Simulation summary

* monoclinic GaTe (No. 12): r²SCAN a-axis length 18.227 angstrom, length of lattice vector b 4.102 angstrom, unit-cell edge length c 10.822 angstrom, β 107.51 degrees [experimental value: a = 17.404, b = 4.077, c = 10.456 Å (on the paper's own axes)]
* Heusler Co2VGa: r²SCAN+D4 a-axis length 5.702 angstrom [experimental value: a = 5.786 Å (298 K)]
* Hg2SO4 (P2/c): r²SCAN+D4 a-axis length 6.303 angstrom, length of lattice vector b 4.411 angstrom, unit-cell edge length c 8.377 angstrom, β 92.35 degrees [experimental value: a = 6.28, b = 4.427, c = 8.367 Å (X-ray diffraction, on the paper's own axes)]
* hexagonal PtSn: HSEsol a-axis length 4.091 angstrom, unit-cell edge length c 5.427 angstrom [experimental value: a = 4.1, c = 5.42 Å (NiAs type)]
* antifluorite Li2Se: r²SCAN0 a-axis length 5.969 angstrom [experimental value: a = 6.01 Å (cF12)]
* dolomite CaMg(CO3)2 (R-3): r²SCANh a-axis length 4.798 angstrom, unit-cell edge length c 15.924 angstrom [experimental value: a = 4.808, c = 16.022 Å (diffraction)]
* B6P (R-3m): optB86b-vdW a-axis length 5.993 angstrom, unit-cell edge length c 11.839 angstrom [experimental value: a = 5.992, c = 11.861 Å (rhombohedral, ceramic, hexagonal setting, powder X-ray diffraction)]
* cotunnite-type CaH2 (Pnma): MS2 a-axis length 5.884 angstrom, length of lattice vector b 3.557 angstrom, unit-cell edge length c 6.757 angstrom [experimental value: a = 5.925, b = 3.581, c = 6.776 Å (diffraction, on the paper's own axes)]
* Zn3As2 (No. 137): rVV10 a-axis length 8.508 angstrom, unit-cell edge length c 12.011 angstrom [experimental value: a = 8.32, c = 11.76 Å (Zn3P2 type)]
* L12 FePd3 (No. 221): HSE06+D3 a-axis length 3.813 angstrom [experimental value: a = 3.851 Å (cP4, L1_2 type)]
* YNiC2 (No. 38): RPBE a-axis length 3.647 angstrom, length of lattice vector b 4.544 angstrom, unit-cell edge length c 6.050 angstrom [experimental value: a = 3.572, b = 4.507, c = 6.032 Å (single crystal, 320 K, single-crystal X-ray diffraction, on the paper's own axes)]
* WCl4 (C2/m): HSE06+D3 a-axis length 11.686 angstrom, length of lattice vector b 6.390 angstrom, unit-cell edge length c 8.050 angstrom, β 131.21 degrees [experimental value: a = 11.782, b = 6.475, c = 8.062 Å (single crystal, single-crystal X-ray diffraction, on the paper's own axes)]
* Tm2CdS4 (No. 227): HSE06+D3 a-axis length 10.983 angstrom [experimental value: a = 11.1 Å (spinel)]
* NiPS3 (No. 12): PBE+U a-axis length 5.913 angstrom, length of lattice vector b 10.240 angstrom, unit-cell edge length c 7.761 angstrom, β 105.74 degrees [experimental value: a = 5.812 Å (on the paper's own axes)]
* C15 NbCr2 (No. 227): r²SCAN a-axis length 6.917 angstrom [experimental value: a = 6.99 Å]
* chalcopyrite CuAlS2 (No. 122): r²SCAN a-axis length 5.294 angstrom, unit-cell edge length c 10.478 angstrom [experimental value: a = 5.32, c = 10.43 Å (chalcopyrite, 298 K)]
* Y2Mo4O15 (No. 14): LAK a-axis length 6.898 angstrom, length of lattice vector b 9.621 angstrom, unit-cell edge length c 10.606 angstrom, β 105.46 degrees [experimental value: a = 6.811, b = 9.583, c = 10.512 Å (monoclinic, single crystal, 293 K, single-crystal X-ray diffraction, on the paper's own axes)]
* NiAs-type MnAs: B3LYP a-axis length 3.862 angstrom, unit-cell edge length c 6.006 angstrom [experimental value: a = 3.717, c = 5.702 Å (pyrrhotite type, 293 K)]
* FeB-type YNi: vdW-DF3-opt2 a-axis length 7.004 angstrom, length of lattice vector b 4.157 angstrom, unit-cell edge length c 5.389 angstrom [experimental value: a = 7.12 Å (single crystal, single-crystal rotation and Weissenberg X-ray photographs, on the paper's own axes)]
* orthorhombic GdMnO3: HSE06+D3 a-axis length 5.828 angstrom, length of lattice vector b 7.360 angstrom, unit-cell edge length c 5.279 angstrom [experimental value: a = 5.318, b = 5.866, c = 7.431 Å (orthorhombic distorted perovskite (Pbnm), single crystal, Pbnm setting, on the paper's own axes)]
* nichromite (NiCr2O4): revPBE+D3 (remark: D3 may have made this false) a-axis length 8.309 angstrom [experimental value: a = 8.316 Å (spinel, polycrystal, 298 K, x-ray diffraction)]
* scheelite-type EuWO4: PBE0 a-axis length 5.443 angstrom, unit-cell edge length c 11.970 angstrom [experimental value: a = 5.411, c = 11.936 Å (scheelite type)]
* Cs4Ge(P2Se6)2 (Pca21): PBE+D3 a-axis length 14.385 angstrom, length of lattice vector b 7.497 angstrom, unit-cell edge length c 24.547 angstrom [experimental value: a = 14.327, b = 7.62, c = 24.63 Å (293 K, diffraction, on the paper's own axes)]
* orthorhombic YF3 (Pnma): rVV10 a-axis length 6.402 angstrom, length of lattice vector b 6.921 angstrom, unit-cell edge length c 4.424 angstrom [experimental value: a = 6.367, b = 6.858, c = 4.393 Å (orthorhombic beta-YF3 type, 293 K, Pnma setting, X-ray diffraction, on the paper's own axes)]